Computed values

Pb4SnSe2Te3(100) surface [I4mm, tetragonal], 6.7 Å film | DFT-HSE06 | calculated direct gap Eg,dir 0.953 eV
SrPdF6 [R-3m] | optB88-vdW | calculated direct gap Eg,dir 2.343 eV
PbZnSeTe [P3m1], sheet, 1 layer | HSE06+D3 | calculated direct gap Eg,dir 1.957 eV | hole effective mass (harmonic mean over directions) 0.201 m_0
MgBe2N2(10-11) surface [P-3m1, trigonal], 6.8 Å film | DFT-PBEsol | calculated direct gap Eg,dir 2.825 eV
Rb2PdN2O4Cl2(100) surface [Cmce, orthorhombic], 7.6 Å film | DFT-r2SCAN | calculated direct gap Eg,dir 2.040 eV
Cu2ZrSSeTe [C2/m], (001) surface, 7.0 Å film | DFT-HSE06 | calculated direct gap Eg,dir 1.006 eV
Ge2SSe [P2_1/c, monoclinic], 2D sheet, 1 layer | DFT-HSE06 | calculated direct gap Eg,dir 2.024 eV; vs expt.: bulk Ge2SSe (alloy, Pnma): smallest direct gap 1.38 eV (polarised absorption and photoreflectance)
Ra2PbTeO6 [Fm-3m, cubic] | MS-B86bl | calculated direct gap Eg,dir 3.192 eV